First-principles data

compound & symmetry & case & theory & remark & volume [Å³ per atom] & lab value \\
\hline
monoclinic Sn4SSe2Te & P2/m & at 1.5 GPa & PET-OMAD-S (machine-learned potential) & - & 26.1 & - \\
trigonal CV2 & P-3m1 & - & GFN1-xTB (tight binding) & - & 10.8 & CV2 (Pbcn): volume 10.99 Å³/atom (diffraction) \\
rhombohedral Mn2MgGeO6 & R3 & - & MACE-MPA-0 (machine-learned potential) & not the ground state & 10.5 & - \\
cubic SnHf3 & Pm-3m & - & SevenNet-0 (machine-learned potential) & - & 21.9 & - \\
GeZrF6 & Cmme & - & PBEsol & - & 13.4 & - \\
Fe7Pt2Co5 & P4/mmm & at 6 GPa & PBEsol & - & 11.4 & - \\
ZnO & - & - & HSE06 & - & 12.0 & volume 11.90 Å³/atom (293 K, diffraction) \\
monoclinic RhAuS2 & P2/c & - & r2SCAN50 & - & 18.1 & - \\
triclinic CH6N3O4Re & P-1 & at 4 GPa & r2SCAN+D3(BJ) & - & 8.7 & CH6N3O4Re (P-1) at ambient pressure: volume 10.30 Å³/atom (100 K, diffraction) \\
K2SI3Br3 & Fmm2 & +2.4% biaxial strain in the (001) plane & PET-OMat-S (machine-learned potential) & - & 37.4 & - \\
orthorhombic NiHf3O & Cmcm & - & PET-OMat-S (machine-learned potential) & - & 15.6 & - \\
tetragonal Bi4CuPd3Sr2 & P-4m2 & -2.4% uniaxial deformation along [100] & PBEsol & - & 24.6 & - \\